DFT results

1. L12 TiCo3: PW91 N(E) within ~0.2 eV of E_F 1.307 states/eV per atom, maximum spin magnetic moment on a single atom 0.000 Bohr magnetons
2. α-cristobalite-like CO2 in P41212: PBEsol compression modulus 137 GPa [experimental value: CO2 (I, Pa-3): bulk modulus = 6.1 GPa]
3. rhombohedral ZrSi3O8 in R3m, at p = 2 GPa: PBE atomic volume 20 Å^3/atom
4. SnO, two-dimensional (2D) nanosheet, uniaxial ΔL/L_0 = +1% along the in-plane direction orthogonal to a shortest lattice vector: WC ionisation energy 5.5 eV
5. orthorhombic Ca2OF2 in Cmmm, at p = 3 GPa: LDA electron effective mass 0.63 m_e
6. cubic SrCd3O4 in Pm-3m: PET-OMat-S (machine-learned potential) polycrystalline P-wave velocity 5.012 km s⁻¹, isotropic aggregate V_S 2.673 km s⁻¹, θ_D^el 363.3 K
7. monoclinic Zr2SbAs3S12 in Pm: r²SCAN+rVV10 electron effective mass 0.86 m_e
8. Mn2CuAl in Pmmm: PBE N(E) within ~0.2 eV of E_F 0.791 states/eV per atom, mean carrier speed at the Fermi energy 3.197 10⁵ m/s, spin polarization near the Fermi level -34.81 %, maximum spin magnetic moment on a single atom 2.649 Bohr magnetons
9. Ge2PBr, two-dimensional (2D) nanosheet, ε_xx = +2.4%, other strain components zero, x ∥ shortest lattice vector: SCAN computed minimum vertical band gap 1.296 eV
10. tetragonal MnFePtCo in P4mm, -4.5% strain along [001], no Poisson relaxation: PBEsol net magnetization 2.1 Bohr magnetons per atom
11. B2 RuGa in Pm-3m: LDA N(E) within ~0.2 eV of E_F 0.840 states/eV per atom, mean carrier speed at the Fermi energy 5.106 10⁵ m/s
12. NaH in Fm-3m: PBE electron effective mass 0.48 m_e
13. GeSnO3 in Pm-3m: LDA compression modulus 184 GPa
14. monoclinic MnFeB8 in P2/m, applied [100]–[010] shear of +1.5%: PBE average nearest-neighbor distance ⟨d_NN⟩ 1.768 Å, shortest B–X distance (X in the first shell) 1.706 Å, longest B bond length in the first coordination shell 2.151 Å
15. orthorhombic BiAlO3 in Pmm2, at p = 6 GPa: PBE atomic volume 12 Å^3/atom
16. monoclinic Ba2BiTaO6 in C2/m: MACE-MPA-0 (machine-learned potential) atomic volume 16 Å^3/atom
17. trigonal GaYBN3 in P3m1: PBE harmonic average of the effective mass of holes over crystal directions 0.606 m_e
18. tetragonal WGeSi in P4mm: MACE-MPA-0 (machine-learned potential) G_Hill 155.7 GPa, E_Hill 379.3 GPa, elastic stiffness constant C11 408.7 GPa, elastic stiffness constant C12 159.3 GPa, elastic stiffness constant C13 118.1 GPa, elastic stiffness constant C33 408.7 GPa
19. rhombohedral ordered Zn0.5Hg0.5Te in R3m, +2% biaxial strain parallel to (0001), zero out-of-plane strain: LDA lowest optical phonon frequency at Γ (imaginary shown as negative) 30.02 cm-1
20. orthorhombic HfNbGeO6 in Imm2: MACE-MPA-0 (machine-learned potential) enthalpy of formation -2.5 eV atom⁻¹
21. tetragonal YNbO4 in P-4m2: PBEsol lowest optical phonon frequency at Γ (imaginary shown as negative) -191.7 cm-1
22. orthorhombic La2Ti2O7 in Cmc21, +3% biaxial strain parallel to (001), zero out-of-plane strain: PBEsol (remark: doubtful) harmonic average of the effective mass of holes over crystal directions 3.537 m_e
23. tetragonal ordered Sc0.8In0.2N in I4/m: MACE-MPA-0 (machine-learned potential) (remark: without LO-TO splitting) top zone-centre optical mode 533 cm-1
24. hexagonal Ca2Sc2CAs2 in P-6m2, +3.6% strain along [0001], no Poisson relaxation: r2SCAN lowest optical phonon frequency at Γ (imaginary shown as negative) 72.86 cm-1
25. monoclinic ZnCdSSe in Pm, +2% strain applied along the [010] axis: GLLB-SC computed band gap E_g 1.9 eV [experimental value: Cd0.5Zn0.5S0.5Se0.5 (wurtzite, P63mc): band gap = 2.43 eV (film, 300 K, optical transmission)]
26. hexagonal CuIO3 in P63: PBEsol (remark: doubtful) electron effective mass 0.78 m_e
27. monoclinic WTaGeSi3 in Cm: AM05 N(E) within ~0.2 eV of E_F 0.236 states/eV per atom
28. Ni in Fm-3m, +2.25% shear strain between [110] and [001]: r2SCAN net magnetization 0.7 Bohr magnetons per atom [experimental value: unstrained Ni (Fm-3m): saturation moment per atom = 0.605 μB (absolute saturation)]
29. hexagonal WPb2 in P6222, fixed WSn2 cell: HSE06 computed band gap E_g 0.0 eV
30. 1T-TiSe2 in P-3m1: PBE+D3(BJ) compression modulus 45 GPa
31. monoclinic In4Ga2P3As3 in Cm, -0.5% (001) biaxial strain: PBE atomic volume 26 Å^3/atom
32. 1T-NbTe2 in P-3m1, +3% (0001) biaxial strain: PBE+D3(BJ) (remark: without LO-TO splitting) top zone-centre optical mode 247 cm-1 [experimental value: unstrained NbTe2 (monoclinic distorted 1T, C2/m): highest zone-centre phonon = 254.1 cm⁻¹ (Raman spectroscopy)]